{"compound": "NaCa₂Nd₅Al₄O₁₆", "space_group": "Pmm2", "method": "r²SCAN", "density [g/cm³]": 5.94, "energy above competing phases [meV/atom]": 21}
{"compound": "beta-Ag₂Te", "method": "HSE", "calculated band gap [eV]": 0.55, "experimental value": "band gap = 0.01 eV (absorption derived from THz-to-UV reflectivity)"}
{"compound": "BaIr₂P₂ (101̄0)", "space_group": "P3₂21", "method": "r²SCAN", "remark": "may be polar", "surface energy [J/m²]": 1.08}
{"compound": "ordered Hg₀.₂₅Cd₀.₇₅Te₂ (32̄1̄2)", "space_group": "R3̄", "method": "r2SCAN+rVV10", "surface energy [J/m²]": 0.39}
{"compound": "MoO3", "space_group": "R-3", "method": "r2SCAN+U", "shear modulus [GPa]": 27, "Young's modulus [GPa]": 64}
{"compound": "SrLaRu₂O₆ (111)", "space_group": "Pmn2₁", "method": "r²SCAN", "surface energy [J/m²]": 1.48}
{"compound": "Mo₂₀FeSi₄₂", "space_group": "Immm", "method": "r²SCAN", "volume [Å³ per atom]": 13.3}
{"compound": "D022 NbGa₃ (112)", "method": "r²SCAN", "work function [eV]": 4.27}
{"compound": "MgAl₂O₄", "space_group": "Cm", "method": "r²SCAN", "formation energy [eV per atom]": -3.25, "experimental value": "MgAl2O4 (spinel, Fd-3m): formation enthalpy = -2299.9 kJ/mol"}
{"compound": "Li₂FeAlO₄", "space_group": "I4̄", "method": "r2SCAN+U", "largest atomic moment [μB]": 3.80, "magnetisation [T]": 0.00, "lead of parallel spins over the best other order [meV per magnetic atom]": -2}
{"compound": "Sr3SiO5", "space_group": "P63mc", "system": "(0001) surface", "method": "r²SCAN", "remark": "may be polar", "surface energy [J/m²]": 1.26}
{"compound": "LuPtSn", "space_group": "F-43m", "method": "r²SCAN", "volume [Å³ per atom]": 23.1}
{"compound": "La₂YSi₂", "space_group": "P4/mbm", "system": "Nᵢ center", "method": "r²SCAN", "binding energy of one added N atom [eV]": 3.43, "volume that one added N atom takes up [Å³]": 2.9}
{"compound": "MgBe₃Po₂Te₂", "space_group": "P4̄m2", "method": "r2SCAN+rVV10", "bulk modulus [GPa]": 50}
{"compound": "Bi₂ThO₄S", "space_group": "P2/m", "method": "r²SCAN", "net magnetic moment [μB per atom]": 0.00}
{"compound": "Ba₃CaU₄Pt₈", "space_group": "Cmm2", "method": "r²SCAN", "density [g/cm³]": 11.98, "cohesive energy [eV/atom]": 5.57, "states at Fermi level [per eV per atom]": 0.882}